Computed values

According to DFT-PBE, PtIr3Si4 (P4mm) (on the lattice of PtNi3Si4) has an avg. NN distance r_NN of 2.303 Å and a mean Ir-site bond distance (CN = 10) of 2.590 Å.

According to DFT (LDA), TaMo3S8 (tantalum molybdenum sulfide) (P-6m2) (ε_[0001] = +4.5%, uniaxial) has an electronic DOS in a window of about ±0.4 eV centered on the Fermi energy of 0.174 states/eV per atom.

At the DFT-PBEsol level, LiTlIn2C2 (lithium thallium indium carbide) (P-6m2) (remark: without LO-TO splitting) shows a highest phonon wavenumber at q = 0 (without LO–TO splitting) of 1384 cm-1.

At the PET-OMat-S (machine-learned potential) level, Al2As2InSb (P3m1) shows a lowest optical phonon frequency at Γ (imaginary shown as negative) of 41.55 cm-1.

At the HSE06@PBE level, LiCl (P63mc) (at 1 GPa) shows a calculated E_gap of 7.31 eV. In experiments on LiCl (Fm-3m) at ambient pressure, the band gap is 9.33 eV.

At the DFT-PBEsol level, K2SnSe3 (potassium tin selenide) (P-1) shows a heat of formation of -0.86 eV/atom.

At the DFT (LDA) level, Sc2Bi2Te3 (R-3m) shows an average volume per atom of 29.1 Å³/atom.

At the DFT (r2SCAN) level, ordered Ge0.5Sn0.5O (P4/nmm) (remark: doubtful: it includes the strain energy of another functional's geometry) shows a heat of formation of -1.25 eV/atom.

According to PET-MAD-S 1.6 (machine-learned potential), In2GaS3 (Immm) has a K_0 of 47 GPa.

According to optB88-vdW, NaSb (sodium antimonide) (P21/c) has an average volume per atom of 30.0 Å³/atom. Experiment gives it a volume of 29.80 Å³/atom (diffraction).

At the rigid-ion Morse (force field) level, ZnSnO3 (zinc tin oxide) (R32) ((0001) biaxial strain, ε = +2.4%) shows an E_strain of 11.99 meV/atom and a mean in-plane stress σ_∥ (positive = tensile) of 6.929 GPa.

At the PBE+D3(BJ) level, ordered Se1.5S5.5As (P-1) shows a maximum first-shell bond length around arsenic of 2.258 Å.

At the DFT-PBEsol level, GaAs (gallium arsenide) (P63mc) (constrained to the GaP lattice) shows an avg. NN distance r_NN of 2.354 Å and a mean As-site bond distance (CN = 4) of 2.355 Å.

According to DFT (r2SCAN), Ni2O7Sb3 (Cmc21) has a net magnetization of 0.00 μB per atom.

According to MACE-MPA-0 (machine-learned potential), ordered Mg0.2Zn0.8O (R3m) (remark: without LO-TO splitting) has a highest phonon wavenumber at q = 0 (without LO–TO splitting) of 548 cm-1.

According to DFT-PBEsol, a sheet of Sn3PbO4 (+1.6% uniaxial strain in its plane, at right angles to a shortest lattice vector) (remark: doubtful) has an ionization potential (IP) of 5.42 eV.

According to revTPSS, BaMn2Sb2 (barium manganese antimonide) (I4/mmm) has a maximum local spin moment of 3.693 μ_B. In the lab, BaMn2Sb2 (I4/mmm) shows an ordered moment of 3.83 μB (tetragonal ThCr2Si2-type, single crystal, for Mn, 6 K, single-crystal neutron diffraction).

According to DFT-PBE, LaMnNi4Sn intermetallic (P63/mmc) has a heat of formation of -0.24 eV/atom.

According to SevenNet-0+D3(BJ) (machine-learned potential), LiO2P (P3m1) has a lowest optical phonon frequency at Γ (imaginary shown as negative) of -313.0 cm-1.

At the DFT-PBEsol level, AlBIn4N6 (P3m1) shows a crystal density of 6.131 g/cc, an avg. NN distance r_NN of 1.949 Å, a lattice constant a of 3.361 Å, a c-axis length of 16.09 Å and a mean In-site bond distance (CN = 4) of 2.119 Å.

At the DFT-PBEsol level, TiPdNi2Si8 (titanium palladium nickel silicide) (Cmmm) shows a calculated E_gap of 0.00 eV.

At the PBE+D3(BJ) level, O1-NiO2 (P-3m1) (-1% biaxial strain in the (0001) plane) (remark: without LO-TO splitting) shows a highest phonon wavenumber at q = 0 (without LO–TO splitting) of 641 cm-1.

At the PET-OMat-S+D3(BJ) (machine-learned potential) level, a sheet of ZrPtS4 (+0.8% uniaxial strain along a shortest lattice vector) shows an E_strain of 0.569 meV/atom and a 2D uniaxial stress σ (positive in tension) of 0.667 N/m.

At the DFT-PBE level, Mo2Co intermetallic (Fm-3m) (remark: not the ground state; doubtful) shows a maximum local spin moment of 0.314 μ_B.

At the DFT (r2SCAN) level, ordered Cd0.5Zn0.5Te (P3m1) shows an average volume per atom of 31.9 Å³/atom.

At the DFT-PBEsol level, Ga2InPSb2 (Imm2) (ε_[100] = +0.8%, uniaxial) shows an average volume per atom of 27.5 Å³/atom.

At the DFT-PBEsol level, a 2D sheet of ordered W0.5Mo0.5Te2 (biaxial strain ε_∥ = +0.8%) shows an E_strain of 1.548 meV/atom and an average in-plane stress (tensile positive) of 0.865 N/m.

According to mBJ, ScCu3Se3 (scandium copper selenide) (R-3) (under an applied pressure of 15 GPa) has a reciprocal of the direction-averaged inverse hole effective mass of 0.378 m₀.

According to MACE-MPA-0 (machine-learned potential), Fe6ZnGe (iron zinc germanide) (P2/m) has a K_0 of 148 GPa.

At the DFT (LDA) level, K2LiVS4 (Fddd) (-1% biaxial strain in the (001) plane) shows an average volume per atom of 22.8 Å³/atom.

At the DFT-PBEsol level, ordered W0.5Mo0.5O3 (Fm-3m) ((001) biaxial strain, ε = +1.2%) (remark: doubtful: the gap is so narrow that the bands may be crossed or inverted) shows a calculated E_gap of 0.12 eV.

At the DFT (r2SCAN) level, CoAu2InBi (P3m1) shows a net magnetization of 0.41 μB per atom.